crystal; symmetry; method; result; expt.
L10 FePt; P4/mmm, No. 123; revPBE+D3; "spin contribution to the Fe magnetic moment 2.94 μB; spin contribution to the Pt magnetic moment 0.00 μB"; ordered moment 2.8 μB (for Fe, by neutron diffraction, on a bulk sample)
magnetite (Fe3O4); Fd-3m, No. 227; rev-vdW-DF2; spin contribution to the Fe magnetic moment 3.36 μB; ordered moment 3.6 μB (single crystal, for Fe, 298 K, B (octahedral) site, possibly 1.2% Ti, room temperature uncertain)